{"compound": "PbZrO3", "space_group": "R-3", "method": "GGA-PBEsol", "mean atomic volume [Å3/atom]": 16.1, "experiment": "PbZrO3 (Pbam): volume = 14.27 Å³/atom (100 K, diffraction)"}
{"compound": "Ca2Cu6P5", "space_group": "I4/mmm, #139", "system": "biaxially strained by -1.6% in the (001) plane", "method": "r2SCAN meta-GGA", "mean atomic volume [Å3/atom]": 14.7}
{"compound": "La6MoO12", "space_group": "R-3", "method": "PET-OMat-S (machine-learned potential)", "mean atomic volume [Å3/atom]": 16.2}
{"compound": "C6H4Br2O2Se", "space_group": "Pc, #7", "system": "under an applied pressure of 2 GPa", "method": "CHGNet 0.3.0+D3(BJ) (machine-learned potential)", "mean atomic volume [Å3/atom]": 11.8, "experiment": "C6H4Br2O2Se (Pc) at ambient pressure: volume = 13.96 Å³/atom (120 K, diffraction)"}